First-principles data

## MgAl2O4 spinel in Fd-3m, +2% uniaxial strain along [110]
r2SCAN results
remark: without LO-TO splitting
maximum zone-center phonon frequency (no LO-TO splitting): 762 cm-1
experiment: unstrained MgAl2O4 (cubic spinel, Fd-3m): highest zone-centre phonon = 782 cm⁻¹ (single crystal, Raman spectroscopy)

## Fe4CoNiB4 in C2/m
r2SCAN results
calculated band gap: 0.0 eV

## W8Hg in I4/mmm, using the Ta8Hg cell parameters
PBEsol results
lowest zone-centre optic mode frequency (negative when imaginary): 28.18 cm-1

## LuAl2Si2 in P-3m1
r2SCAN results
density of states N(E) averaged over approximately E_F ± 0.2 eV: 0.281 states/eV per atom